Simulation summary

Calculations on Se_Te (q = 0) (site 1 of 2) in monoclinic Zn5SSe2Te2 (Cm) (supercell of 30 atoms) with GGA-PBE yield a calculated largest gap near E_F of 0.512 eV and a calculated electronic gap between occupied and empty levels of 0.512 eV. With HSE06 hybrid DFT, we obtain for Al2B12CN13 (P1) (close pair) (remark: doubtful) a calculated largest gap near E_F of 2.438 eV. With r2SCAN meta-GGA, we obtain for SnGeSi2O8 (Cmm2) a calculated largest gap near E_F of 3.163 eV and a calculated electronic gap between occupied and empty levels of 3.163 eV. With HSE06 hybrid DFT, we obtain for Ga2AlAs3 (P3m1) (under +3% of biaxial strain in the (0001) plane ({111} on the underlying cubic axes)) a calculated largest gap near E_F of 0.990 eV and a calculated electronic gap between occupied and empty levels of 0.990 eV. With PBE+D3(BJ), we obtain for Cl substituting for O (site 2 of 6) in SnSiO4 (P2) (4.17% Cl) a calculated largest gap near E_F of 1.792 eV and a calculated electronic gap between occupied and empty levels of 0.000 eV. Calculations on a neutral O vacancy (next to 1 Ge and 2 Mg) in Mg2SiGeO6 (Cm) (30-atom cell) with GGA-PBEsol yield a calculated largest gap near E_F of 3.373 eV and a calculated electronic gap between occupied and empty levels of 3.373 eV. Calculations on a neutral Cu interstitial in Na2O (Fm-3m) (48-atom cell) with r2SCAN+rVV10 yield a calculated largest gap near E_F of 2.032 eV and a calculated electronic gap between occupied and empty levels of 0.000 eV. With PBE+D3(BJ), we obtain for P substituting for Se in a sheet of Al2SeS (1 in 9) a calculated largest gap near E_F of 1.210 eV and a calculated electronic gap between occupied and empty levels of 0.396 eV. Calculations on S substituting for O (next to 4 Zn) in MgZn5O6 (P2) (1 in 12) with GGA-PBEsol (remark: doubtful: it relaxed to a cell whose proportions differ from the given one's by over 8%) yield a calculated largest gap near E_F of 0.831 eV and a calculated electronic gap between occupied and empty levels of 0.831 eV. Calculations on N substituting for O in MgO (Fm-3m) (1 in 16) with r2SCAN0 yield a calculated largest gap near E_F of 5.617 eV, a calculated electronic gap between occupied and empty levels of 0.000 eV, a cell spin magnetic moment of 1 Bohr magnetons and a largest atomic spin magnetic moment of 0.538 Bohr magnetons. In the lab, undoped MgO (Fm-3m) shows a band gap of 7.83 eV. With GGA-PBE, we obtain for Si_Ge (q = 0) in monoclinic Mg2GeSiN4 (Pc) (supercell of 32 atoms) a calculated largest gap near E_F of 3.465 eV and a calculated electronic gap between occupied and empty levels of 3.465 eV. With PBE0, we obtain for N_i (q = 0) in tetragonal GeSi5N8 (I-4) (supercell of 28 atoms) (remark: doubtful) a calculated largest gap near E_F of 3.033 eV. Calculations on V_Ge (q = 0) (next to 3 Te) in monoclinic SnGe4STe4 (Cm) (supercell of 30 atoms) with rev-vdW-DF2 yield a calculated largest gap near E_F of 0.605 eV and a calculated electronic gap between occupied and empty levels of 0.000 eV. With PBE+D3, we obtain for monoclinic Bi4Se3Te3 (Pm) a calculated largest gap near E_F of 0.660 eV and a calculated electronic gap between occupied and empty levels of 0.660 eV. With LAK, we obtain for Ta_Nb in tetragonal NbN (I41md) (1/18 substitution) a calculated largest gap near E_F of 0.678 eV and a calculated electronic gap between occupied and empty levels of 0.678 eV. Measurements on undoped NbN (phase not stated) find a band gap of 0 eV (a metal, no gap). Calculations on monoclinic HfZrO4 (Pc) with PW91 yield a calculated largest gap near E_F of 3.723 eV and a calculated electronic gap between occupied and empty levels of 3.723 eV. Calculations on orthorhombic Ta2O5 (Pbam) with AM05 yield a calculated largest gap near E_F of 3.036 eV and a calculated electronic gap between occupied and empty levels of 3.036 eV. As measured, Ta2O5 (phase not stated) has a band gap of 4.0 eV. Calculations on Pb_Sb in orthorhombic SbSI (Pnma) (1/8 substitution) with PBE+D3(BJ) yield a calculated largest gap near E_F of 1.482 eV and a calculated electronic gap between occupied and empty levels of 0.000 eV. When undoped SbSI (paraelectric, Pnma) is measured, the optical gap is 1.95 eV (300 K, optical absorption edge). With GGA-PBEsol, we obtain for S_Br in trigonal Mg4AsBr3Cl2 (P31m) (1/9 substitution) a calculated largest gap near E_F of 1.109 eV and a calculated electronic gap between occupied and empty levels of 0.547 eV. With PBE0, we obtain for a neutral Cd vacancy in Cd3Zn3TeS2Se3 (P31m) (36-atom cell) a calculated largest gap near E_F of 1.323 eV, a calculated electronic gap between occupied and empty levels of 0.873 eV and a largest atomic spin magnetic moment of 0.368 Bohr magnetons. Calculations on S_Se (q = 0) (site 2 of 2) in monoclinic Cd6S3Se2Te (Cm) (supercell of 36 atoms) with GGA-PBEsol yield a calculated largest gap near E_F of 0.421 eV and a calculated electronic gap between occupied and empty levels of 0.421 eV. With GGA-PBEsol, we obtain for V_Si (q = 0) in monoclinic SnSi2O6 (C2/c) (supercell of 36 atoms) (remark: doubtful: the moment doesn't fit the electron count, so bands are partly filled on this k-mesh) a calculated largest gap near E_F of 1.866 eV and a calculated electronic gap between occupied and empty levels of 0.000 eV. With PBE+D3(BJ), we obtain for a neutral O vacancy (site 2 of 2) in PbSnO3 (Cmcm) (30-atom cell) a calculated largest gap near E_F of 1.316 eV and a calculated electronic gap between occupied and empty levels of 1.316 eV. Measurements on undoped PbSnO3 (Fd-3m) find a band gap of 2.8 eV (powder, UV-vis diffuse reflectance). Calculations on trigonal Cu2GaInO4 (P-3m1) with HSE06 hybrid DFT yield a calculated largest gap near E_F of 1.951 eV and a calculated electronic gap between occupied and empty levels of 1.951 eV.